Fe<sub>3</sub>PtNi<sub>2</sub> [C2/m, No. 12], under biaxial strain of +3% in the (001) plane; PET-OMat-S (machine-learned potential); energy relative to the unstrained cell: 17.23 meV/atom; mean in-plane stress, positive in tension: 7.271 GPa
RuAl (ruthenium aluminide) [P-6m2, No. 187]; DFT (PBE); volume: 14 Å³/atom; vs measured: RuAl (Pm-3m): volume 13.39 Å³/atom (diffraction)
Fe<sub>9</sub>NiPtPd [Pm, No. 6]; DFT (PBEsol); volume: 12 Å³/atom
GaInAsSb [R3m]; revTPSS (remark: doubtful: it includes the strain energy of another functional's geometry); energy of formation: -0.1 eV/atom
SnGeO<sub>2</sub>, ultrathin sheet; DFT (PBE) (remark: doubtful); ionization energy: 5.6 eV
LaNbO<sub>4</sub> (lanthanum niobate) [I4<sub>1</sub>/a, No. 88], under biaxial strain of -3% in the (001) plane; DFT (PBEsol); calculated band gap: 4.2 eV; vs measured: unstrained LaNbO4 (monoclinic fergusonite, C2/c): band gap 4.35 eV (powder, UV-vis diffuse reflectance)
CdZnSeTe [Pmm2, No. 25], under biaxial strain of +2% in the (001) plane; PET-MAD-S 1.6 (machine-learned potential); volume: 29 Å³/atom
VPtS2Se2 [P-3m1]; DFT (PBE); net moment: 0.2 μB/atom